Experimentally, unstrained CrPO4 (Imma) has a volume of 11.74 Å³/atom (diffraction). β-CrPO4 (space group Cmcm) (-3% biaxial strain in the (001) plane) was studied in DFT-r2SCAN (remark: not the ground state), where its atomic volume equals 9.9 Å³ per atom.
Within PBE+U, MnSn2O5 (space group Cmcm) is found to have an atomic volume of 14.1 Å³ per atom.